compound & space group & case & method & cell volume per atom [Å3/atom] & expt. \\
\hline
Pt3CoGeSi3 & Pm & at 5 GPa & PET-OMat-S (machine-learned potential) & 14 & - \\
2H-carborundum & - & (10-10)-plane biaxial strain: -1.2% & AM05 & 10 & unstrained SiC (P63mc): volume = 10.34 Å³/atom (diffraction) \\
GaAlO3 & Pnma, No. 62 & - & DFT (PBEsol) & 9 & - \\
CuAl2 & I4/mmm, No. 139 & - & SevenNet-l3i5 (machine-learned potential) & 14 & CuAl2 (I4/mcm): volume = 14.96 Å³/atom (diffraction) \\
Cs2InTiH6 & Fm-3m & - & MACE-MPA-0 (machine-learned potential) & 19 & - \\
AlGaN2 & Cm, No. 8 & - & PET-OMAD-S (machine-learned potential) & 11 & - \\
rhombohedral elemental antimony & - & uniaxial strain ε = -1% along [11-20] & DFT (PBE) & 33 & unstrained Sb (R-3m): volume = 29.96 Å³/atom (4 K, diffraction) \\
Hf4CN2 & I-4m2 & - & DFT (PBEsol) & 13 & - \\
zinc-blende ZnTe & - & - & DFT (PBE) & 30 & volume = 28.22 Å³/atom (diffraction) \\
TiZrSi4 & F222, No. 22 & - & DFT (PBE) & 16 & - \\
FeNiTi2O6 & R3 & -2% biaxial strain in the (0001) plane & SevenNet-0 (machine-learned potential) & 10 & - \\
tricopper germanide & P-6m2, No. 187 & (0001)-plane biaxial strain: -0.75% & DFT (PBEsol) & 13 & - \\